Calculated properties

1. tetragonal V2Zr (space group I41/amd), Ti substituting for Zr, 1-in-8 doping, with -1.2% equibiaxial strain parallel to (001): PBEsol ΔE_sub 0.12 eV
2. SnSe2, neutral Sn vacancy defect in a sheet, +1.5% in-plane biaxial strain, 36-atom supercell: HSE06 computed largest spacing between adjacent energy levels near the Fermi level 1.078 eV, computed E_LUMO − E_HOMO 1.078 eV
3. monoclinic WMoTi6C2N2 (space group C2): PET-MAD-S 1.6 (machine-learned potential) Hill shear modulus 108.1 GPa, Young's modulus (Voigt–Reuss–Hill average) 274.8 GPa, ω_max(Γ) of the simulation cell 713.3 1/cm, energy of mixing ΔE_mix (reference states: Ti3WCN and Ti3MoCN, both in space group Imm2) -2.919 meV atom⁻¹
4. monoclinic WNb3S4Se4 (space group Cm): GFN1-xTB (tight binding) DOS near EF (about ±0.4 eV) 0.649 states/eV per atom
5. monoclinic BPS2O2 (space group C2): MACE-MPA-0 (machine-learned potential) (remark: doubtful: the cell and its end members may not have kept one structure) energy of mixing ΔE_mix (reference states: BPO4 and BPS4, both in space group I-4) 172.6 meV atom⁻¹
6. cubic In4P3N (space group P-43m): PET-OMAD-S (machine-learned potential) B0 77 GPa
7. trigonal AlNiCo (space group P3m1): PBE lowest optical phonon frequency at Γ (imaginary shown as negative) 116.7 1/cm
8. Al2O3, (0001) film, film thickness ~9 Å: r2SCAN E_vac − E_CBM 1.33 eV
9. trigonal B2AsSb(11-20) slab (space group P3m1), 3.6 Å thick: PBEsol VBM depth below vacuum 5.25 eV
10. SiGe (space group C2/m), neutral Si-on-Ge antisite, under -1% of biaxial strain in the (11-20) plane ({110} on the underlying cubic axes), 36-atom cell, Si-rich: PET-OMAD-S (machine-learned potential) formation energy E_f 0.00 eV
11. Rh, (111) film, about 9 Å thick, with cobalt in place of the outermost rhodium: PBE spin polarization near EF -29.14 %, max. atomic spin moment ms 2.106 μ_B
12. CoFe (space group Amm2), (010) surface, 4.0 Å film: PBE work function Φ 4.73 eV
13. ScInAl2O6 (space group Cm): LDA (remark: doubtful: it includes the strain energy of another functional's geometry) formation enthalpy -3.02 eV per atom
14. La2In9Ga3 (space group Cm): LDA (remark: doubtful: it includes the strain energy of another functional's geometry) energy of mixing ΔE_mix (reference states: LaIn6 and LaGa6, both in space group P4/nbm) 6.079 meV atom⁻¹
15. LaAu2 (space group Imma), neutral H interstitial, 24-atom cell: LDA (VWN) DOS near EF (about ±0.4 eV) 0.699 states/eV per atom
16. cubic ordered Ba0.75Sr0.25(110) slab (space group Fm-3m), 13.7 Å thick: PBE+D3(BJ) (remark: doubtful: it includes the strain energy of another functional's geometry) surface energy 0.42 J/m²
17. InP, (10-10) film, about 10 Å thick, with nitrogen in place of the outermost phosphorus: LDA (remark: doubtful) DOS near EF (about ±0.2 eV) 0.690 states/eV per atom
18. alpha-cristobalite SiO2(001) slab, 7.1 Å thick: HSE06@PBE VBM depth below vacuum 9.54 eV; vs experiment: SiO2 (amorphous): ionisation energy = 9.4 eV
19. CrAsS4, sheet: r2SCAN (remark: not the ground state) VBM depth below vacuum 6.29 eV
20. monoclinic AlGa2In3Sb6 (space group Pm): LDA mean In–neighbor distance (4 nearest neighbors) 2.783 Å, mean Ga–neighbor distance (4 nearest neighbors) 2.650 Å
21. MnNiCl4, sheet: PBEsol magnetization M 1.17 μB per atom
22. orthorhombic FeB(001) slab (space group Cmcm), 8.9 Å thick: LDA (remark: doubtful: it includes the strain energy of another functional's geometry) surface energy 3.72 J/m²
23. hcp Co (space group P63/mmc), (0001) surface, 4.0 Å film: LDA DOS near EF (about ±0.2 eV) 0.892 states/eV per atom, spin polarization near EF -61.09 %, max. atomic spin moment ms 1.702 μ_B
24. tetragonal La2Sb(100) slab (space group I4/mmm), 9.3 Å thick: revPBE DOS near EF (about ±0.2 eV) 1.325 states/eV per atom
25. trigonal Al2Ni2CoTi(11-20) slab (space group P3m1), 8.2 Å thick: vdW-DF2 (remark: doubtful: it includes the strain energy of another functional's geometry) surface energy 1.51 J/m²
26. trigonal Au3RbSe2 (space group P-3m1): PBEsol a-axis length 6.047 Å; vs experiment: a = 6.112 Å (single crystal, single-crystal diffraction)
27. MoO3-II (space group P21/m), sheet, 1 layer: r2SCAN directionally averaged hole effective mass (harmonic mean) 1.169 m_0
28. rhombohedral Al4P2AsSb(11-20) slab (space group R3m), 10.1 Å thick: LDA (remark: doubtful: it includes the strain energy of another functional's geometry) surface energy 0.80 J/m²
29. monoclinic ordered In0.5Ga0.5Se (space group Cm), sheet, 1L: LDA VBM depth below vacuum 5.82 eV
30. monoclinic AlGa2Sb2As (space group Cm): r2SCAN computed E_gap 0.49 eV
31. In (space group Im-3m), (001) surface, 11.5 Å film: revPBE (remark: doubtful: it includes the strain energy of another functional's geometry) surface energy 0.31 J/m²; vs experiment: In (I4/mmm): mean surface energy = 0.63 J/m² (generally measured just below melting point)
32. NbSe2 (space group P63/mmc), sheet, 4 layers: SCAN work function Φ 5.67 eV; vs experiment: NbSe2 (P63/mmc): work function = 5.9 eV